1. PtCu5 (space group C2/m): MACE-MPA-0 (machine-learned potential) (remark: without LO-TO splitting) highest zone-center phonon frequency 230 cm-1
2. PtS2 (space group P-3m1), sheet, 3 layers: PET-OMat-S+D3(BJ) (machine-learned potential) (remark: without LO-TO splitting) highest zone-center phonon frequency 343 cm-1
3. CdSnSb2 (space group R3m): PET-OMat-S (machine-learned potential) (remark: without LO-TO splitting) highest zone-center phonon frequency 173 cm-1
4. ordered Cs0.5Rb0.5O (space group Imm2): PBEsol (remark: without LO-TO splitting) highest zone-center phonon frequency 833 cm-1
5. AgGaO2 (space group P3m1): LDA (remark: without LO-TO splitting) highest zone-center phonon frequency 747 cm-1; vs experiment: AgGaO2 (3-layer polytype, R-3m): highest zone-centre phonon = 674 cm⁻¹ (powder, Raman)
6. BiSbTe3 (space group P2/m): PET-MAD-S 1.6+D3(BJ) (machine-learned potential) (remark: without LO-TO splitting) highest zone-center phonon frequency 168 cm-1; vs experiment: BiSbTe3 (alloy, R-3m): highest zone-centre phonon = 155.5 cm⁻¹ (Raman)
7. Ta2NbN3 (space group Imm2): MACE-MPA-0 (machine-learned potential) (remark: without LO-TO splitting) highest zone-center phonon frequency 550 cm-1
8. ordered SnS0.5Se1.5 (space group C2/m): PET-MAD-S 1.6+D3(BJ) (machine-learned potential) (remark: without LO-TO splitting) highest zone-center phonon frequency 303 cm-1
9. ordered Sc0.6In0.2Al0.2N (space group I4mm): PET-MAD-S 1.6 (machine-learned potential) (remark: without LO-TO splitting) highest zone-center phonon frequency 782 cm-1
10. MgTiO3 (space group C2/m): SevenNet-l3i5+D3(BJ) (machine-learned potential) (remark: without LO-TO splitting) highest zone-center phonon frequency 852 cm-1; vs experiment: MgTiO3 (R-3): highest zone-centre phonon = 714 cm⁻¹ (powder, 293 K, Raman spectroscopy)
11. CsKSnCl6 (space group F-43m): MACE-MPA-0 (machine-learned potential) (remark: without LO-TO splitting) highest zone-center phonon frequency 289 cm-1
12. Co6Pd (space group C2/m): MEAM (force field) (remark: without LO-TO splitting) highest zone-center phonon frequency 334 cm-1
13. Ru5Pt (space group Pmmn): SevenNet-0 (machine-learned potential) (remark: without LO-TO splitting) highest zone-center phonon frequency 235 cm-1
14. HfSnS4 (space group P21): PBEsol (remark: without LO-TO splitting) highest zone-center phonon frequency 379 cm-1
15. ordered CaSn0.5Ge0.5 (space group Amm2): PET-OMat-S (machine-learned potential) (remark: without LO-TO splitting) highest zone-center phonon frequency 192 cm-1
16. Zn2SeTe (space group P3m1): Stillinger-Weber (force field) (remark: without LO-TO splitting) highest zone-center phonon frequency 314 cm-1
17. TiIrSi2 (space group P21/m): PET-MAD-S 1.6 (machine-learned potential) (remark: without LO-TO splitting) highest zone-center phonon frequency 446 cm-1
18. GaAlB2N4 (space group P3m1): PET-MAD-S 1.6 (machine-learned potential) (remark: without LO-TO splitting) highest zone-center phonon frequency 1223 cm-1
19. RhCuAl2 (space group C2/m): PET-MAD-S 1.6 (machine-learned potential) (remark: without LO-TO splitting) highest zone-center phonon frequency 380 cm-1
20. Co3Pd4 (space group C2/m): EAM (force field) (remark: without LO-TO splitting) highest zone-center phonon frequency 245 cm-1
21. AgCuAl2 (space group P-6m2): PBEsol (remark: without LO-TO splitting) highest zone-center phonon frequency 291 cm-1
22. CoAgAs4 (space group R-3m): MACE-MPA-0 (machine-learned potential) (remark: without LO-TO splitting) highest zone-center phonon frequency 177 cm-1
23. ordered FeSe0.5Te0.5 (space group P-6m2): PET-OMat-S (machine-learned potential) (remark: without LO-TO splitting) highest zone-center phonon frequency 168 cm-1
24. NiCuIn (space group P3m1): PET-OMat-S (machine-learned potential) (remark: without LO-TO splitting) highest zone-center phonon frequency 204 cm-1
25. Pt4InSb (space group C2/m): PET-OMAD-S (machine-learned potential) (remark: without LO-TO splitting) highest zone-center phonon frequency 214 cm-1
26. Sc4InN5 (space group I4/m): PET-OMAD-S (machine-learned potential) (remark: without LO-TO splitting) highest zone-center phonon frequency 550 cm-1
27. Nb3CN2 (space group Immm): PET-OMat-S (machine-learned potential) (remark: without LO-TO splitting) highest zone-center phonon frequency 704 cm-1
28. InAlO3 (space group Cc): MACE-MPA-0 (machine-learned potential) (remark: without LO-TO splitting) highest zone-center phonon frequency 757 cm-1
29. ordered SrHf0.5Ti0.5O3 (space group I4/m): SevenNet-0 (machine-learned potential) (remark: without LO-TO splitting) highest zone-center phonon frequency 793 cm-1
30. ZnSnO3 (space group C2/m): PBE (remark: without LO-TO splitting) highest zone-center phonon frequency 641 cm-1
31. InGaS3 (space group R3c): PET-OMAD-S (machine-learned potential) (remark: without LO-TO splitting) highest zone-center phonon frequency 359 cm-1
32. CoCu3 (space group R-3m): MACE-MPA-0 (machine-learned potential) (remark: without LO-TO splitting) highest zone-center phonon frequency 238 cm-1